Calculated properties

Task: estimate the PET-OMAD-S (machine-learned potential) result for Cd5 Mg3 Si4 in #215.
Answer: isotropic shear modulus μ (Hill approximation) 25.77 GPa, Young's modulus (Voigt–Reuss–Hill average) 67.80 GPa, ω_max(Γ) of the simulation cell 282.5 cm⁻¹, ΔE_mix vs. Fm-3m Mg2Si and Fm-3m Cd2Si -24.20 meV atom⁻¹, νH 0.315 and polycrystalline P-wave velocity 4.413 km/s

Task: estimate the LC-ωPBE result for Pd_Cu in CuMoO4-III (1 of 4 replaced) (remark: not the ground state; doubtful: the moment doesn't fit the electron count, so bands are partly filled on this k-mesh).
Answer: calculated maximum gap around the Fermi energy 1.500 eV, calculated gap between the highest occupied and lowest unoccupied levels 0.000 eV, net μ_spin per cell 2 Bohr magnetons and largest single-site spin moment (m_max) 0.751 Bohr magnetons

Q: What does GGA-PBEsol give for neutral V_U in Re7 Si6 U4 in #229 (supercell size: 34 atoms, reference: pure elements)?
A: The E_f is 3.9 eV.

Task: estimate the r²SCAN result for BaZrSiO5 in C2/c.
Answer: a-axis lattice constant 7.048 Å, cell parameter along the b axis 9.433 Å and lattice constant c 7.565 Å

Task: estimate the HSE result for the (1 1 0) surface plane of Au1 O1 P2 Y2 in #12 (slab thickness = 7.7 Å).
Answer: electron affinity (EA) 3.0 eV

Task: estimate the MS-PBEl result for Ba1 Ge1 O4 Sr1 in #11 (remark: doubtful: it includes the strain energy of another functional's geometry).
Answer: ΔEf -2.5 eV/atom

Task: estimate the PET-OMat-S (machine-learned potential) result for Fe2 Hf5 Ni2 Zr7 in #5.
Answer: isotropic shear modulus μ (Hill approximation) 41.98 GPa, Young's modulus (Voigt–Reuss–Hill average) 111.5 GPa, ω_max(Γ) of the simulation cell 199.7 cm⁻¹, ΔE_mix vs. I4/mmm Hf6FeNi and I4/mmm Zr6FeNi 10.14 meV atom⁻¹, νH 0.328 and polycrystalline P-wave velocity 4.154 km/s

Q: What does GGA-PBEsol give for Cu2 H1 P1 S4 in #1?
A: The ε∞ (isotropic average) is 8.787 and the isotropically averaged refractive index n(λ → ∞) is 2.964.

Q: What does GGA-PBEsol give for Hg1 La2 Pt3 Sn4 in #115?
A: The DOS within ~0.4 eV of EF is 0.395 states/eV per atom.

Q: What does r²SCAN give for Ta_Hf in Hf3 Si1 in #223 (1 of 24 replaced)?
A: The energy of substitution is 0.1 eV.

Q: What does EAM (force field) give for Co2 Ni4 Pt3 in #12?
A: The minimum optical phonon frequency ω_min at the Γ point (imaginary modes negative) is 90.52 cm⁻¹.

Task: estimate the r²SCAN result for Ge_Sn in In2 S1 Sn1 in #122 (1 of 8 replaced).
Answer: energy of substitution -0.1 eV

Task: estimate the HSE result for the (0 0 1) surface plane of Ca3 In1 N3 in #63 (slab thickness = 5.0 Å).
Answer: E_vac − E_VBM 4.0 eV

Q: What does HSE give for Br_P in P1 Ta1 in #109 (1 of 18 replaced) (remark: doubtful: it includes the strain energy of another functional's geometry)?
A: The energy of substitution is 3.6 eV.

Task: estimate the r²SCAN result for neutral V_B in B3 Be3 F4 Na1 O9 Sr3 in #160 (46-site supercell).
Answer: mean outward NN displacement Δr around the defect -0.043 Å and displacement d_max of the most displaced host atom 0.316 Å

Q: What does GGA-PBEsol give for Ag3 As1 S4 in #121?
A: The atomic volume is 22 Å³ per atom.
As measured, Ag3 As1 S4 (Pmn21) has a volume of 22.33 Å³/atom (diffraction).